Computed values

According to GGA-PBEsol, a (110) film of Cs2In2As2S (about 12 Å thick (on the ordered crystal's own axes), with Tl for the outermost Cs) has a VBM depth below vacuum of 4.81 eV.
At the r²SCAN level, a (1 0 0)-oriented ordered In0.6Ga0.4P surface (C2, no. 5) (13.5 Å thick layer) shows a VBM depth below vacuum of 4.77 eV.
At the r²SCAN level, a (0 1 0)-oriented MgHg2SeTe2 surface (Cm, no. 8) (9.0 Å thick layer) shows a VBM depth below vacuum of 5.64 eV.
According to GGA-PBEsol, a (1 0 0)-oriented ordered Cs0.5Rb0.5SbS2 surface (C2, no. 5) (19.7 Å thick layer) has a VBM depth below vacuum of 4.53 eV.
At the BLYP level, a (11-20)-oriented film of SrGeF (approximately 8 Å thick, indexed in the unit cell of the ordered structure) shows a VBM depth below vacuum of 2.69 eV.
At the DFT-LDA level, the (100) surface of MgAg2GeS4 (I-4) (8.5 Å film) shows a VBM depth below vacuum of 6.20 eV.
According to HISS, a (0 1 0)-oriented Cu2HgIn2S5 surface (Cm, no. 8) (7.9 Å thick layer) has a VBM depth below vacuum of 6.11 eV.
At the HISS level, the (11-20) surface of MgZn4S4Te (R3m) (7.9 Å film) shows a VBM depth below vacuum of 6.30 eV.
At the WC level, a (1 1 0)-oriented AgAt surface (F-43m, no. 216) (14.1 Å thick layer) (remark: doubtful: the cells may differ in a second way, such as a distortion that only some of them made, so their differences needn't come from the stated change) shows a VBM depth below vacuum of 5.48 eV.
According to r2SCAN+rVV10, a (1 0 0)-oriented Cs2NiBr5 surface (I4mm, no. 107) (11.3 Å thick layer) has a VBM depth below vacuum of 6.25 eV.
At the HSE level, a (0 1 0)-oriented InGaNAs surface (Cm, no. 8) (5.5 Å thick layer) shows a VBM depth below vacuum of 5.14 eV.
At the r²SCAN level, a (0 0 1)-oriented InBr2 surface (Pnna, no. 52) (5.2 Å thick layer) shows a VBM depth below vacuum of 6.69 eV.
According to HSE12s, a (1 1 1)-oriented Tl2PtCl6 surface (Fm-3m, no. 225) (22.4 Å thick layer) has a VBM depth below vacuum of 7.79 eV.
At the HSE level, the (001) surface of SrAg2Te2 (C2/c) (10.1 Å film) shows a VBM depth below vacuum of 5.21 eV.
At the r²SCAN level, a (1 0 0)-oriented Rb2GeClBr3 surface (Immm, no. 71) (7.8 Å thick layer) shows a VBM depth below vacuum of 4.85 eV.
At the rev-vdW-DF2 level, a (1 0 0)-oriented ZrSe2 surface (Pca21, no. 29) (6.7 Å thick layer) shows a VBM depth below vacuum of 4.51 eV. Experiment gives ZrSe2 (P-3m1) an ionisation energy of 6.12 eV (single crystal, (001) face, photoemission).
At the DFT-LDA level, a (11-20)-oriented CuSiAsS surface (R3m, no. 160) (3.8 Å thick layer) shows a VBM depth below vacuum of 5.56 eV.
According to r2SCAN+D3(BJ), a sheet of In2Te5 (C2/m) (2 layers) has a VBM depth below vacuum of 5.12 eV.
According to GGA-PBEsol, the (1 1 1) surface plane of diamond (C) (d_slab = 6.2 Å, hydrogen termination) has a VBM depth below vacuum of 3.82 eV.
According to GGA-PBEsol, a (0 0 1)-oriented Y2GeAs surface (Cmcm, no. 63) (4.0 Å thick layer) has a VBM depth below vacuum of 2.82 eV.
At the TM level, a (1 0 0)-oriented RbAgI2 surface (I-4m2, no. 119) (9.0 Å thick layer) shows a VBM depth below vacuum of 5.33 eV.
At the GGA-PBEsol level, the (11-20) surface of Mg2NiO3 (P-3m1) (4.5 Å film) shows a VBM depth below vacuum of 3.82 eV.
At the rev-vdW-DF2 level, a 2D sheet of BiSbTe3 (R3m, no. 160) (N = 2 layers) (remark: doubtful) shows a VBM depth below vacuum of 5.03 eV.
At the GGA-PBEsol level, a (0 1 0)-oriented K2BC3N3 surface (Fdd2, no. 43) (10.0 Å thick layer) shows a VBM depth below vacuum of 3.88 eV.